Simulation summary

When Ge$_7$MgSn$_6$Te$_{14}$ in No. 146 is calculated with HSE06, the calculated band gap is 0.8 eV.
When Os$_3$Sc$_2$Si in No. 194 is calculated with r2SCAN (remark: the magnetic order is undecided), the magnetic moment is 0.2 μB/atom.
When B$_6$Nb$_5$Ni$_2$Tc in No. 8 is calculated with r2SCAN, the volume is 11 Å³/atom.
We ran r2SCAN on Mg$_4$NaO$_{12}$V$_3$ in No. 122 and found that its density is 3.41 g/cm³, its energy above competing phases is -24 meV/atom and its cohesive energy is 5.60 eV/atom.
When MgO$_6$W$_2$ in No. 136 is calculated with r2SCAN, the density is 8.28 g/cm³, the energy above competing phases is 55 meV/atom and the cohesive energy is 6.27 eV/atom.
We ran r2SCAN+rVV10 on CsAu3SnSi2Te6 in P3 and found that its shear modulus is 6 GPa and its Young's modulus is 16 GPa.
We ran Boltzmann equation in PET-MAD, on a structure that the potential relaxed and DFT didn't on LaMg2TaN4 in P3121 (temperature: 300) and found that its share of the lattice thermal conductivity that is tunnelling between modes at 300 K by the Boltzmann equation in a learned potential is 15.68 %, its share of the heat-carrying phonons' scattering that is by four-phonon collisions at 300 K by the Boltzmann equation in a learned potential is 6.2 %, its free path beyond which half of the heat is carried at 300 K by the Boltzmann equation in a learned potential is 38.1 nm, its lattice thermal conductivity along a at 300 K by the Boltzmann equation in a learned potential is 2.51 W/(m K), its lattice thermal conductivity along b at 300 K by the Boltzmann equation in a learned potential is 2.51 W/(m K) and its lattice thermal conductivity along c at 300 K by the Boltzmann equation in a learned potential is 3.08 W/(m K).
We ran HSE06+D3 on FOPbSb$_3$Se$_4$ in No. 12 and found that its magnetic moment is 0.0 μB/atom.
We ran r2SCAN on the AlB$_2$CoO$_6$(2$\bar{1}$$\bar{1}$6) surface in No. 148 (NM calculation) and found that its surface energy is 1.9 J/m2.
We ran r2SCAN on ordered LuI$_{0.5}$Br$_{2.5}$ in No. 5 and found that its volume is 48 Å³/atom.
When orthorhombic germanium monosulfide in No. 62 is calculated with PBEsol, with HSE06's band energies, the acoustic phonons' share of the holes' resistance, to the nearest 5% is 40 %, the momentum relaxation time of holes is 9 fs, the hole mobility from full matrix elements, along the best axis is 26 cm²/(V s), the size of the Seebeck coefficient with 10¹⁸ holes per cm³, by that model is 470 μV/K, the holes' density-of-states mass on HSE06's bands is 1.16 mₑ and the weighted hole mobility, the mobility times the density-of-states mass to the power 3/2 is 20 cm²/(V s).
When the (310) surface of Pt3Cu2In3 in Cmcm is calculated with r2SCAN, the work function is 4.3 eV.
When bismuth oxyselenide (Bi$_2$O$_2$Se) in No. 139 is calculated with r2SCAN, the shear modulus is 27 GPa and the Young's modulus is 74 GPa. In experiments on it, the Young's modulus is 59.9 GPa.
When Ge$_3$MoRu$_3$Si in No. 146 is calculated with r2SCAN, the magnetic moment is 0.0 μB/atom.
We ran r2SCAN on the (011) facet of dimolybdenum boride (Mo$_2$B) in No. 70 and found that its surface energy is 3.1 J/m2.
We ran r2SCAN on Au$_2$Hg$_3$La in No. 191 and found that its formation energy is -0.3 eV/atom.
We ran r2SCAN+rVV10 on Ba$_3$MgS$_3$Te$_2$ in No. 44 and found that its density is 4.51 g/cm³, its energy above competing phases is 146 meV/atom and its cohesive energy is 4.32 eV/atom.
When InPS$_2$Se$_2$ in No. 2 is calculated with r2SCAN+rVV10, the density is 4.13 g/cm³ and the cohesive energy is 3.35 eV/atom.
We ran G0W0 from r2SCAN (with r2SCAN's spin-orbit coupling added) on α-PbO2-type tin dioxide and found that its calculated least direct gap by G0W0 with spin-orbit coupling is 3.60 eV and its calculated excess of the least direct gap over the band gap by G0W0 with spin-orbit coupling is 0.00 eV.
We ran r2SCAN on Be$_4$Co$_3$Ru in No. 42 (remark: the magnetic order is undecided) and found that its largest atomic moment is 1.56 μB, its magnetisation is 0.59 T, its size of the spin polarisation at Fermi level is 70 % and its lead of parallel spins over the best other order is 3 meV per magnetic atom.
We ran r2SCAN on Nb2WRe in Fm-3m and found that its volume is 16 Å³/atom.
When the AcBe$_2$O$_5$Sm(010) surface in No. 9 is calculated with r2SCAN, the surface energy is 1.7 J/m2.
We ran r2SCAN+DMFT at 600 K with a fixed double counting, paramagnetic, with an assumed rate for phonons on Al$_4$Ge$_2$Mn$_3$ in No. 5 (double counting: fixed, bands: r2scan, kelvin: 600) and found that its resistivity at 600 K by DMFT is 421 μΩ cm.
When K2AgAu in Cmcm is calculated with r2SCAN+rVV10, for the best-conducting or the mean polarisation, the energy of the lowest plasmon for the best-conducting or the mean polarisation is 3.63 eV.
We ran r2SCAN on the (20-23) surface of WSiC2 in P63mc and found that its surface energy is 2.5 J/m2.
When PbRh$_3$Sn$_2$ in No. 189 is calculated with r2SCAN, the magnetic moment is 0.0 μB/atom.
We ran r2SCAN+rVV10 on Po3Se4 in P3121 and found that its shear modulus is 18 GPa and its Young's modulus is 45 GPa.
We ran r2SCAN on KCo2As2 in I4/mmm and found that its resistivity at 300 K is 23 μΩ cm.
We ran PBEsol on Ag$_2$C$_3$Ti$_5$ in No. 166 and found that its shear modulus is 71 GPa and its Young's modulus is 184 GPa.
We ran r2SCAN on uranium dodecaboride (UB$_{12}$) in No. 225 and found that its bulk modulus is 234 GPa. Experimentally, UB12 (Fm-3m) has a bulk modulus of 249 GPa.
When copper indium oxide (CuInO$_2$) in No. 166 (temperature: 300, mass of: Cu, mass: 16.0) is calculated with Boltzmann equation in PET-MAD, on a structure that the potential relaxed and DFT didn't, with Cu's mass set to 16, the mean lattice thermal conductivity at 300 K by the Boltzmann equation in a learned potential, with one element's mass changed is 19.94 W/(m K), the lattice thermal conductivity in its best direction at 300 K by the Boltzmann equation in a learned potential, with one element's mass changed is 24.27 W/(m K), the lattice thermal conductivity in its worst direction at 300 K by the Boltzmann equation in a learned potential, with one element's mass changed is 17.78 W/(m K), the ratio of the best direction's lattice thermal conductivity to the worst's at 300 K by the Boltzmann equation in a learned potential, with one element's mass changed is 1.37, the mean lattice thermal conductivity with one isotope of each element at 300 K by the Boltzmann equation in a learned potential, with one element's mass changed is 20.00 W/(m K) and the mean width of the phonons, as a share of their frequency, at 300 K by the Boltzmann equation in a learned potential, with one element's mass changed is 1.62 %.
When the OTa$_6$(111) surface in No. 70 is calculated with r2SCAN, the surface energy is 2.7 J/m2.